ordered Cd0.5Hg0.5S0.5Se0.5 (R3m, rhombohedral), point defect Au_{Cd}, substitution level 1/7 by GGA-PBEsol → lattice constant a 4.214 Å, lattice constant c 20.76 Å, mean distance from the doped site to its 4 nearest neighbours 2.516 Å, change in volume per atom -0.942 %
CsRbPdCl6 (F-43m) by r²SCAN → energy of formation -1.43 eV per atom
SiO2 (I-4, tetragonal), (110)-oriented surface, film 6.2 angstroms in thickness by GGA-PBE → calculated smallest direct gap 3.637 eV [lab value: bulk SiO2 (P42/mnm): optical gap = 8.75 eV (single crystal, 290 K, optical absorption threshold)]
2H ε-GaSe, ultrathin sheet, 3-layer stack by PBE+D3(BJ) → electron affinity 4.04 eV [lab value: GaSe (phase not stated): electron affinity = 3.35 eV]